Computed values

Task: estimate the r2SCAN0 result for YGa [Cmcm].
Answer: unit-cell parameter a 4.333 Å, unit-cell edge length b 10.836 Å and unit-cell edge length c 4.082 Å
In experiments on YGa (Cmcm), a = 4.302, b = 10.86, c = 4.073 Å (diffraction, on the paper's own axes).

Q: What does revTPSS give for anglesite (PbSO4) [Pnma]?
A: The heat of formation is -1.4 eV per atom.
As measured, PbSO4 (Pnma) has a formation enthalpy of -919.94 kJ/mol (anglesite, 298.15 K).

Task: estimate the MS2 result for diaspore (AlO(OH)) [Pnma].
Answer: isotropic shear modulus 117 GPa, polycrystalline elastic modulus E 280 GPa, isotropic transverse contraction ratio 0.199, C$_{11}$ 332 GPa, C$_{12}$ 96.6 GPa and C$_{13}$ 76.9 GPa
In the lab, it shows a shear modulus of 117.2 GPa (by Brillouin spectroscopy, on a single crystal).

Q: What does vdW-DF-cx give for β-Ga$_{2}$Se$_{3}$?
A: The mean atomic volume is 25 Å^3/atom.
As measured, it has a volume of 24.56 Å³/atom (diffraction).

Q: What does HSE give for CaF2 [Fm-3m]?
A: The C$_{33}$ is 165 GPa, the C$_{44}$ is 32.4 GPa and the C$_{66}$ is 32.4 GPa.
Experiment gives it a C44 of 33.7 GPa (single crystal, 298 K, adiabatic) and a C66 of 33.8 GPa (fluorite, single crystal).

Q: What does vdW-DF3-opt2 give for alpha-GeSe [Pnma]?
A: The mean atomic volume is 23 Å^3/atom.
As measured, it has a volume of 22.57 Å³/atom (diffraction).

Task: estimate the GGA-PBE result for B1 RbBr.
Answer: isotropic shear modulus 6.33 GPa, polycrystalline elastic modulus E 16.1 GPa, isotropic transverse contraction ratio 0.274, C$_{11}$ 27.1 GPa, C$_{12}$ 4.3 GPa and C$_{13}$ 4.3 GPa
When it is measured, the shear modulus is 6.5 GPa (polycrystal, 298 K), the Young's modulus is 16.71 GPa (NaCl structure, polycrystal, 298 K, Voigt-Reuss-Hill average of single-crystal constants, from single-crystal elastic constants), the Poisson's ratio is 0.301 (rock salt, single crystal, 300 K, Hill average of measured single-crystal constants, ultrasonic pulse), the C11 is 31.52 GPa (cubic, single crystal, 300 K) and the C12 is 4.672 GPa (NaCl type, single crystal, 298 K, adiabatic).

Q: What does rVV10 give for Na$_{2}$Ti$_{3}$O$_{7}$ [P2$_{1}$/m]?
A: The unit-cell parameter a is 8.619 Å, the unit-cell edge length b is 3.816 Å, the unit-cell edge length c is 9.241 Å and the beta is 101.80 deg.

Q: What does revPBE+D3 give for Ba(N3)2 [P21/m] (remark: of the electrons alone, at long wavelengths)?
A: The index of refraction is 1.72 and the birefringence is 0.325.

Task: estimate the r²SCAN result for α-Gd.
Answer: polycrystalline elastic modulus E 62.3 GPa, isotropic transverse contraction ratio 0.224, C$_{11}$ 75.6 GPa, C$_{12}$ 26.2 GPa, C$_{13}$ 14.3 GPa and C$_{33}$ 78.4 GPa
In the lab, it shows a Young's modulus of 54.8 GPa (CRC handbook value), a Poisson's ratio of 0.26 (298 K), a C11 of 67.8 GPa (single crystal), a C12 of 25.59 GPa (single crystal, 300 K), a C13 of 20.7 GPa (single crystal) and a C33 of 71.2 GPa (single crystal).

Task: estimate the r2SCAN+D4 result for YbB$_{6}$ [Pm$\bar{3}$m].
Answer: compressional wave velocity v$_{p}$ 7.04 km/s, transverse elastic wave velocity 3.98 km/s and Debye temperature 563 K
When it is measured, the Debye temperature is 763 K.

Task: estimate the MS2 result for rock-salt CaS.
Answer: TO phonon frequency at Γ 230 cm-1
Experiment gives it a zone-centre TO phonon of 229 cm⁻¹.

Q: What does r2SCAN+D3 give for Fe$_{3}$Al$_{2}$Si$_{4}$ [Cmcm]?
A: The calculated electronic band gap is 0.0 eV.

Q: What does r²SCAN give for α-Tl?
A: The C$_{33}$ is 52.0 GPa, the C$_{44}$ is 7.3 GPa and the C$_{66}$ is 3.2 GPa.
Measurements on Tl (P63/mmc) find a C33 of 52.8 GPa (single crystal, 300 K), a C44 of 7.2 GPa (α-Tl, hcp) and a C66 of 2.7 GPa (hexagonal, single crystal, 298 K).

Task: estimate the r2SCAN0 result for chalcopyrite ZnSnAs2 [I-42d].
Answer: heat of formation -0.3 eV per atom
Measurements on it find a formation enthalpy of -58.6 kJ/mol, or -0.152 eV/atom.

Q: What does DD-r2SCANH give for Ti$_{3}$O$_{5}$(OH)$_{2}$ [C2/m] (cell and ions relaxed in r2SCAN+rVV10)?
A: The calculated direct band gap is 5.77 eV.
Experimentally, Ti3O5(OH)2 (layered trititanate, C2/m) has a band gap of 3.65 eV (nanostructure, UV-vis diffuse reflectance).

Task: estimate the MACE-MPA-0 (a learned potential that was trained on PBE), at its own relaxed structure and not DFT's result for Ni3Ti-type ZrPd$_{3}$.
Answer: heat of formation -0.8 eV per atom
Experiment gives it a formation enthalpy of -337.6 kJ/mol (powder, direct synthesis calorimetry).

Q: What does HSEsol give for cerussite (PbCO3) [Pnma]?
A: The mean atomic volume is 13 Å^3/atom.
Measurements on PbCO3 (Pnma) find a volume of 13.54 Å³/atom (diffraction).

Q: What does B3LYP give for ferroelectric Sn$_{2}$P$_{2}$S$_{6}$ (remark: it relaxed far from the starting structure)?
A: The unit-cell parameter a is 6.822 Å, the unit-cell edge length b is 11.459 Å, the unit-cell edge length c is 13.970 Å and the beta is 123.80 deg.
As measured, it has a = 6.529, b = 7.485, c = 11.317 Å (on the paper's own axes).

Task: estimate the LAK result for A15 Nb3Ge [Pm-3n].
Answer: mean atomic volume 18 Å^3/atom
When Nb3Ge (Pm-3n) is measured, the volume is 17.25 Å³/atom (diffraction).

Task: estimate the HSE result for calcite-type MnCO3.
Answer: unit-cell parameter a 4.775 Å and unit-cell edge length c 15.747 Å
When MnCO3 (R-3c) is measured, a = 4.777, c = 15.664 Å (rhodochrosite).

Q: What does revPBE give for orthorhombic CaZrO$_{3}$ [Pnma]?
A: The C$_{33}$ is 242 GPa, the C$_{44}$ is 78.2 GPa and the C$_{66}$ is 85.4 GPa.

Task: estimate the HSE result for α-Al$_{2}$O$_{3}$ [R$\bar{3}$c] (at the r2SCAN geometry).
Answer: calculated electronic band gap 8.1 eV
Measurements on it find a band gap of 8.75 eV (α, corundum).

Task: estimate the PBE+D3 result for V$_{2}$C [Pbcn].
Answer: compressional wave velocity v$_{p}$ 8.55 km/s, transverse elastic wave velocity 4.67 km/s and Debye temperature 706 K
In the lab, VC0.5 (alloy, orthorhombic, Pbcn) shows a Debye temperature of 490 K (calorimetric).